Calculated properties

When BaSc₂NbO₆ (R32) is calculated with DFT-PBE, the E_form is -2.86 eV per atom.
We ran MACE-MPA-0 (machine-learned potential) on NbZr3O8 (P-4m2) and found that its E_form is -3.23 eV per atom.
When FeNbS₄ (Pm) is calculated with MS2 (remark: doubtful: it includes the strain energy of another functional's geometry), the E_form is -0.70 eV per atom.
We ran DFT-PBE on NaCuClBr (R3m) and found that its E_form is -0.94 eV per atom.
When InBAl2P4 (P3m1) is calculated with PBE+D3(BJ), the E_form is -0.17 eV per atom.
When NbWSi₄ (Cmmm) is calculated with DFT-r2SCAN, the E_form is -0.37 eV per atom.
When SbBN2 (Cmm2) is calculated with rev-vdW-DF2, the E_form is 0.24 eV per atom.
We ran DFT-PBE on Rb₂CuBiCl₆ (P4/mmm) and found that its E_form is -1.24 eV per atom.
We ran DFT (LDA) on In₃AlGa₂N₆ (P31m) and found that its E_form is -0.57 eV per atom.
When Pd₃Ni₃GeSi₂ (P-6) is calculated with DFT-PBE, the E_form is -0.57 eV per atom.
We ran DFT-PBE on SnMoS₂Se₂ (Cm) (remark: doubtful: it includes the strain energy of another functional's geometry) and found that its E_form is -0.29 eV per atom.
When HfSi₅C₆ (P3m1) is calculated with PET-OMat-S (machine-learned potential), the E_form is -0.15 eV per atom.
We ran PET-OMat-S (machine-learned potential) on C14 Be2V (P63/mmc) and found that its E_form is -0.24 eV per atom.
We ran DFT-PBEsol on a 2D sheet of SbP and found that its E_form is 0.18 eV per atom.
We ran PET-MAD-S 1.6 (machine-learned potential) on CuSbS₂ (Pmn2₁) (remark: doubtful: it includes the strain energy of another functional's geometry) and found that its E_form is -0.26 eV per atom. As measured, CuSbS2 (Pnma) has a formation enthalpy of -127 kJ/mol (at 298 K, by electromotive force measurements).
We ran TPSS on CdSnS₂ (P4mm) (remark: doubtful: it includes the strain energy of another functional's geometry) and found that its E_form is -0.30 eV per atom.